{"formula": "CaLaAlO4", "sg": "I4mm", "case": "(100) surface, 9.3 Å film", "xc": "HSE06@PBE", "computed E_g [eV]": 4.16}
{"formula": "In3Al3P3Sb2As", "sg": "P31m", "case": "(10-10) surface, 6.3 Å film", "xc": "DFT (r2SCAN)", "computed E_g [eV]": 0.85}
{"formula": "Sn2SSe", "sg": "R-3m", "xc": "MS2", "computed E_g [eV]": 0.00}
{"formula": "dibismuth tritelluride", "sg": "R-3m", "case": "2D slab, 1-layer", "expt.": "Bi2Te3 (R-3m): band gap 0.1 eV (film, 2 layers, Scanning tunnelling spectroscopy)", "xc": "PBE+D3(BJ)", "computed E_g [eV]": 1.07}